DFT results

Ti₄CoNiCu₂ (space group P2₁/m, no. 11), 2 + 2 superlattice
functional: PBE
E_f: -0.18 eV per atom

WGeSi (space group I4mm, no. 107)
functional: LDA
E_f: -0.21 eV per atom

Cd2Zn2Se2TeS (space group P3m1), 2 + 2 superlattice
functional: PBE
remark: doubtful: it includes the strain energy of another functional's geometry
E_f: -0.61 eV per atom

PdPtBiSn (space group P6̄m2, no. 187), 4 + 4 superlattice
functional: PBE
E_f: -0.39 eV per atom

Mg2RbAgF6 (space group P4/mmm), 2 + 2 superlattice
functional: PBEsol
remark: doubtful: it includes the strain energy of another functional's geometry
E_f: -2.99 eV per atom

NiSO, nanosheet
functional: LDA
remark: doubtful: it includes the strain energy of another functional's geometry
E_f: -0.50 eV per atom

ordered MgTe₀.₅Se₀.₅ (space group P4/mmm, no. 123), 3 + 3 superlattice
functional: SevenNet-l3i5 (machine-learned potential)
E_f: -0.98 eV per atom

Sn₂S₂TeSe (space group P3m1, no. 156), 2 + 2 superlattice
functional: LDA
remark: doubtful: it includes the strain energy of another functional's geometry
E_f: -0.30 eV per atom

FeCo2Ni (space group P3m1)
functional: r²SCAN
remark: doubtful: it includes the strain energy of another functional's geometry
E_f: 0.02 eV per atom

YOCl (space group P4/nmm, no. 129)
functional: SevenNet-0 (machine-learned potential)
E_f: -3.11 eV per atom
expt.: formation enthalpy = -1005 kJ/mol (powder, 298 K, solution calorimetry in 4 N HCl)

Zr₃CN (space group R3̄, no. 148)
functional: PBEsol
E_f: -1.15 eV per atom

MoSeTe, nanosheet
functional: PBE+D3(BJ)
E_f: -0.33 eV per atom

TiAl3-type NbGa₃
functional: PBE
E_f: -0.30 eV per atom

MoReS2TeSe (space group Pm), 2 + 2 superlattice
functional: rev-vdW-DF2
E_f: -0.44 eV per atom

TaSnC₂ (space group P6₃mc, no. 186)
functional: SCAN
remark: doubtful: it includes the strain energy of another functional's geometry
E_f: 0.50 eV per atom

AsSbSe2Te, sheet
functional: r2SCAN+D3(BJ)
remark: doubtful: it includes the strain energy of another functional's geometry
E_f: -0.03 eV per atom

ordered Ge₀.₇₅Sn₀.₂₅ (space group P3m1, no. 156)
functional: MACE-MPA-0 (machine-learned potential)
E_f: 0.04 eV per atom

Zn₃SSeTe (space group Cm, no. 8)
functional: PET-OMat-S (machine-learned potential)
E_f: -0.64 eV per atom

hexagonal Na₃Bi (space group P6₃/mmc, no. 194)
functional: revPBE+D3
remark: doubtful: it includes the strain energy of another functional's geometry
E_f: -0.35 eV per atom
expt.: formation enthalpy = -45.5 kcal/mol (hexagonal, 298 K)

HfZrN (space group P4̄2₁m, no. 113), 2 + 2 superlattice
functional: PBEsol
E_f: -1.40 eV per atom

CrFeTe₂ (space group Pmma, no. 51), 1 + 1 superlattice
functional: PBE
remark: not the ground state; doubtful: it includes the strain energy of another functional's geometry
E_f: 0.09 eV per atom

HfBiZn (space group P4/mmm, no. 123), 1 + 1 superlattice
functional: r²SCAN
E_f: 0.05 eV per atom

InZnSiN₃ (space group Cc, no. 9)
functional: PET-OMat-S+D3(BJ) (machine-learned potential)
E_f: -0.61 eV per atom

TaSnS₄ (space group P2/m, no. 10)
functional: PBE
remark: doubtful: it includes the strain energy of another functional's geometry
E_f: -0.66 eV per atom